DFT results

crystal  symmetry  case  theory  remark  result  expt.
La$_{2}$Rh$_{2}$Au  Cmmm  -  r²SCAN+D3(BJ)  -  density of states within about 0.4 eV of the Fermi level 0.602 states/eV per atom  -
B2 PdAl  Pm-3m  Pt$_\text{Al}$, 12.5% Pt  SOGGA  -  density of states within about 0.4 eV of the Fermi level 0.372 states/eV per atom  -
InGa2TeSe2  Cm  sheet, 2 layers  HSE12s  -  mean electron mass 0.17 electron masses  -
ScNiSi  Imma  -  r2SCAN meta-GGA  -  volume 14.0 Å³ per atom  ScNiSi (Pnma): volume 14.81 Å³/atom (diffraction)
MgZn$_{3}$SeTe$_{3}$ (010)  Cm  4.3 Å film  r2SCAN meta-GGA  -  surface energy 0.25 J/m²  -
post-perovskite MgGeO$_{3}$ (110)  -  8.1 Å film  HISS+SOC  -  theoretical smallest direct gap 4.719 eV  bulk MgGeO3 (Pbca): optical gap 5.68 eV (polycrystal, 295 K, diffuse reflectance)
PtNi$_{2}$CuAl$_{4}$  P4mm  -  DFT (PBEsol)  -  theoretical band gap 0.00 eV  -
Rh2Al5  P63/mmc  -  r²SCAN+D3(BJ)-ATM+SOC  -  density of states within about 0.4 eV of the Fermi level 0.155 states/eV per atom  -
CsCuCdSeS  C2/m  -  vdW-DF2  doubtful  hole mass (harmonic mean over directions) 1.202 m_e  -
B$_{3}$Si  Imma  Rh$_\text{Si}$ (site 1 of 2), 1 in 8  HSE06 hybrid DFT  -  theoretical widest gap near the Fermi level 0.757 eV; theoretical gap between filled and empty levels 0.757 eV; net spin moment of the cell 1 μB; largest spin moment on one atom 0.409 μB  undoped B3Si (Imma): band gap 2.0 eV (diffuse reflectance)
beta-GaSe  -  Ta$_\text{Se}$, 1 in 16  rMS-RPBEl  -  theoretical gap between filled and empty levels 0.068 eV  -
Te$_{2}$Se  P6$_{3}$mc  nanosheet, 4 layers  r²SCAN+D3(BJ)  doubtful  ionization potential 5.85 eV  -
MgH$_{2}$OCl$_{2}$ (100)  Pnma  8.8 Å film  N12-SX  -  theoretical smallest direct gap 6.335 eV  -
CoCu$_{2}$Al$_{4}$ (100)  C2/m  12.5 Å film  DFT-LDA  -  density of states within about 0.2 eV of the Fermi level 0.527 states/eV per atom  -
MoCoSi  F-43m  -  DFT (PBEsol)  -  energy of formation -0.25 eV per atom  -
FePt2Ni8  C2/m  (100) surface, 18.5 Å film  HSE06 hybrid DFT  doubtful: it includes the strain energy of another functional's geometry  surface energy 1.67 J/m²  -
τ-MnAl  P4/mmm  -  MACE-MPA-0 (machine-learned potential)  doubtful: it relaxed to a cell whose proportions differ from the given one's by over 8%  volume 13.3 Å³ per atom  -
Mg$_{5}$Zn$_{4}$ (100)  I4/mmm  8.7 Å film  r²SCAN+D3(BJ)-ATM  -  surface energy 0.94 J/m²  -
InAl$_{6}$N$_{7}$  Imm2  -  SevenNet-0 (machine-learned potential)  -  energy of formation -1.20 eV per atom  -
Ag$_{9}$Al$_{2}$Sn  P4/mmm  -  r2SCAN meta-GGA  -  density of states within about 0.4 eV of the Fermi level 0.285 states/eV per atom  -
MoCo2  -  (001) film, about 8 Å thick ({0001} on the underlying hexagonal axes)  HSE06 hybrid DFT  -  theoretical band gap 0.00 eV  -
Zr$_{3}$TiN$_{4}$  C2/m  O$_\text{N}$ (next to 2 Ti and 4 Zr), 6.25% O  HSE06 hybrid DFT  -  density of states within about 0.4 eV of the Fermi level 0.300 states/eV per atom  -
SnGe$_{5}$SeTe$_{5}$  Pm  Ga$_\text{Sn}$, 1 in 4  SevenNet-l3i5 (machine-learned potential)  -  substitution energy 0.19 eV  -
TaW$_{3}$S$_{5}$Te$_{3}$  Pm  Ta$_\text{Te}^{×}$ (site 2 of 3), 24-atom cell  r²SCAN+SOC  -  density of states within about 0.4 eV of the Fermi level 0.160 states/eV per atom  -
NbIrCo$_{2}$  P4/mmm  V$_\text{Co}^{×}$, 32-atom cell, from the pure elements  BLYP  doubtful: it includes the strain energy of another functional's geometry  defect formation energy 1.34 eV  -
Mg5CrSi6O18  P-1  middle pair  HSE06 hybrid DFT  doubtful: the cells may differ in a second way, such as a distortion that only some of them made, so their differences needn't come from the stated change  interaction energy of the pair (negative for attraction) -0.047 eV  -
Pb$_{3}$S$_{2}$Se  P4/mmm  -  DFT (PBEsol)  -  theoretical gap between filled and empty levels 0.082 eV  -
WIrRh  -  (010)-oriented film, about 9 Å thick (on the ordered crystal's own axes), with Co for the outermost Ir  DFT (PBEsol)  -  work function 4.93 eV  -
InGa$_{3}$PAs$_{3}$  R3m  As$_\text{P}^{×}$, 32-atom cell, from the pure elements  HSE06 hybrid DFT  doubtful: it includes the strain energy of another functional's geometry  defect formation energy -0.04 eV  -
YRuIn$_{3}$  Pm-3m  Pt$_\text{Ru}$, 1 in 6  DFT (PBEsol)  -  density of states within about 0.4 eV of the Fermi level 0.438 states/eV per atom  -
Rb$_{2}$AuCl  R-3m  -  PET-MAD-S 1.6 (machine-learned potential)  without LO-TO splitting  top optical phonon 125 cm⁻¹  -
Sr$_{2}$YS$_{3}$  P-3m1  V$_\text{Y}^{×}$, 24-atom cell, from the pure elements  HSE06 hybrid DFT  doubtful: it includes the strain energy of another functional's geometry  defect formation energy 1.61 eV  -